Calculated properties

Within r2SCAN, LiRhSi (Pnma, no. 62) is found to have a heat of formation of -0.7 eV per atom.
Within r2SCAN, LaMoO4 (I41/a, no. 88) is found to have a density of 5.81 g/cm3 and an E_coh of 6.36 eV per atom.
KLiPt (P4/nmm, no. 129) was studied in r2SCAN, where its mean atomic volume equals 23 A^3/atom.
Ba2BiO3I (P1, no. 1) was studied in r2SCANh, where its calculated smallest direct band-gap energy E_g,dir equals 4.22 eV and its density equals 5.36 g/cm3.
RaBe2N2 (I4/mcm, no. 140) was studied in HSE06, where its heat of formation equals -0.9 eV per atom.
AgNiF4 (I-4m2, no. 119) was studied in r2SCAN+U, where its largest local moment equals 1.75 μB and its μ_0M_s equals 0.00 T.
Within r2SCAN, Bi2Ti2O7 (Fd-3m) is found to have a net magnetization of 0.0 μ_B/atom.
Within HSE06, KPbSb (P63mc, no. 186) is found to have a calculated smallest direct band-gap energy E_g,dir of 0.82 eV.
Within r2SCAN, ordered In0.5Ga0.5S (P2/m, no. 10) is found to have a net magnetization of 0.0 μ_B/atom.
Ni5Be4B (P4/m, no. 83) was studied in r2SCAN, where its largest local moment equals 0.20 μB, its μ_0M_s equals 0.14 T, its absolute spin polarisation at the Fermi level equals 2 % and its energy change from FM to the most stable non-FM ordering equals 2 meV per magnetic atom.
Within HSE06, Na3B3O4(OH)4 (Cc, no. 9) is found to have a calculated bandgap energy of 6.8 eV.
FeZn11Ga2 (C2/m, no. 12) was studied in PBE, where its heat of formation equals 0.0 eV per atom.
MgTi2N (P63/mmc, no. 194) was studied in r2SCAN, where its density equals 3.81 g/cm3, its ΔE vs. competing phases equals 72 meV per atom, its E_coh equals 4.99 eV per atom and its density of states at the Fermi level equals 0.55 per eV per atom.
Ca2ScRuO6 (P21/c, no. 14) was studied in r2SCAN, where its density equals 4.52 g/cm3, its ΔE vs. competing phases equals -34 meV per atom and its E_coh equals 5.92 eV per atom.
Within r2SCAN+U, Pr4CoIr3O14 (R-3m) is found to have a heat of formation of -2.3 eV per atom.
As measured, As2S3 (P21/c) has a band gap of 2.5 eV (monoclinic). orpiment (arsenious sulfide) was studied in HSE06, where its calculated bandgap energy equals 2.7 eV.
RbCu2O2F (I41md, no. 109) was studied in r2SCAN, where its net magnetization equals 0.0 μ_B/atom.
Within PBE, AlTaO4 (aluminum orthotantalate) (I41md, no. 109) is found to have a net magnetization of 0.0 μ_B/atom.
In experiments on LiIn (Fd-3m), the volume is 19.53 Å³/atom (diffraction). LiIn (Fd-3m, no. 227) was studied in PBE, where its mean atomic volume equals 21 A^3/atom.
WFe3Co2Al4 (R-3m) was studied in r2SCAN, where its mean atomic volume equals 12 A^3/atom.
Within PBEsol+DMFT at 600 K, Na2CrCl4 (P21/c, no. 14) is found to have a relative spectral weight of the magnetic ions at the poorer edge of that gap of 76 %.
Within r2SCAN, FeCoIr2 (Pmm2, no. 25) is found to have a heat of formation of -0.1 eV per atom.
ThMnCo4 (P63/mmc, no. 194) was studied in r2SCAN, where its net magnetization equals 1.5 μ_B/atom.
Within r2SCAN, ScZrBe4 (F-43m) is found to have a density of 3.68 g/cm3, a ΔE vs. competing phases of 131 meV per atom, an E_coh of 4.23 eV per atom and a density of states at the Fermi level of 0.71 per eV per atom.
Within r2SCAN+rVV10, Hg2GeS4 (I-4) is found to have a heat of formation of -0.3 eV per atom.
Within r2SCAN+U+rVV10, K2NiBrCl4 (P4/mmm, no. 123) is found to have a mean atomic volume of 28 A^3/atom.
InCrO3 (Pnma, no. 62) was studied in r2SCAN+U, where its calculated bandgap energy equals 2.0 eV.
TmScS3 (Pnma, no. 62) was studied in PBE, where its mean atomic volume equals 21 A^3/atom.
SrMnHf2O6 (R3, no. 146) was studied in r2SCAN+U, where its mean atomic volume equals 13 A^3/atom.
Within HSE06, NaScIn2F6 (Fm-3m) is found to have a calculated smallest direct band-gap energy E_g,dir of 4.26 eV.
Measurements on CuBr (cubic, F-43m) find a band gap of 2.94 eV (293 K). Within HSE06, CuBr (copper monobromide) (P-43n, no. 218) is found to have a calculated bandgap energy of 1.9 eV.
LiBaPdPb2 (P4/nmm) was studied in r2SCAN, where its mean atomic volume equals 27 A^3/atom.